{"formula": "Co2I3Cl", "case": "two-dimensional (2D) nanosheet", "xc": "DFT (PBE)", "average DOS within approximately ±0.4 eV of the Fermi level [states/eV per atom]": 0.870, "degree of spin polarisation around EF [%]": -52.63, "maximum local spin moment [Bohr magnetons]": 2.337, "ΔE_mix vs. isostructural 2D CoCl2 and 2D CoI2 [meV per atom]": 24.89}
{"formula": "ScAg2", "sg": "I4/mmm", "case": "(100) surface, 7.1 Å film", "xc": "DFT (PBE)", "average DOS within approximately ±0.2 eV of the Fermi level [states/eV per atom]": 0.830}
{"formula": "Si2GeSn", "sg": "P3m1", "xc": "DFT (PBE)", "E_form [eV atom⁻¹]": 0.12}
{"formula": "CdO", "sg": "Fm-3m", "case": "(110) surface, 5.0 Å film", "xc": "MACE-MPA-0 (machine-learned potential)", "E_surf [J m-2]": 1.16, "experiment": "CdO (Fm-3m): mean surface energy = 0.5 J/m² (rough surface enthalpy from heat of dissolution of powder, heat of solution calorimetry)"}
{"formula": "CrTaO4(100) surface", "sg": "Cmmm", "case": "13.0 Å thick layer", "xc": "DFT (PBE)", "E_surf [J m-2]": 1.42}
{"formula": "Ti3MoN2", "sg": "Imm2", "xc": "DFT-LDA", "average DOS within approximately ±0.2 eV of the Fermi level [states/eV per atom]": 0.727}
{"formula": "Ga5P2NAs2", "sg": "Pm", "xc": "DFT (PBE)", "cell volume per atom [Å³/atom]": 20.0}
{"formula": "LaCuOS", "sg": "P4/nmm", "xc": "SevenNet-l3i5 (machine-learned potential)", "E_form [eV atom⁻¹]": -2.07}
{"formula": "ScLiSn", "sg": "F-43m", "case": "neutral vacancy on the Sn sublattice, 24-atom supercell, referenced to the pure elements", "xc": "DFT (PBE)", "ΔEf [eV]": 3.37}
{"formula": "Si", "sg": "Ia-3", "xc": "PET-OMat-S (machine-learned potential)", "cell volume per atom [Å³/atom]": 18.4, "experiment": "volume = 18.26 Å³/atom (diffraction)"}
{"formula": "Cu3Zn2", "sg": "Immm", "case": "(001) surface, 13.3 Å film", "xc": "DFT (PBEsol)", "average DOS within approximately ±0.2 eV of the Fermi level [states/eV per atom]": 0.280}
{"formula": "BaCdPF(100) surface", "sg": "P4/nmm", "case": "13.1 Å thick layer", "xc": "DFT (PBEsol)", "ionisation energy [eV]": 3.62}
{"formula": "L12 Ni3Si(111) surface", "case": "10.0 Å thick layer", "xc": "DFT (PBEsol)", "mean nearest-neighbour distance [Å]": 2.428, "film thickness (nucleus to nucleus) [Å]": 7.951, "minimum distance between any two atoms [Å]": 2.415}
{"formula": "BaSr", "sg": "Cmmm", "xc": "DFT (PBEsol)", "E_form [eV atom⁻¹]": 0.00}
{"formula": "ZnFe7", "sg": "P4/mmm", "case": "pair in the middle configuration", "xc": "AM05", "remark": "doubtful: it includes the strain energy of another functional's geometry", "E_int of the pair (< 0 for attraction) [eV]": -0.085}
{"formula": "MgPbS2", "sg": "Pmmn", "case": "(010) surface, 17.1 Å film", "xc": "DFT-LDA", "calculated bandgap [eV]": 1.32}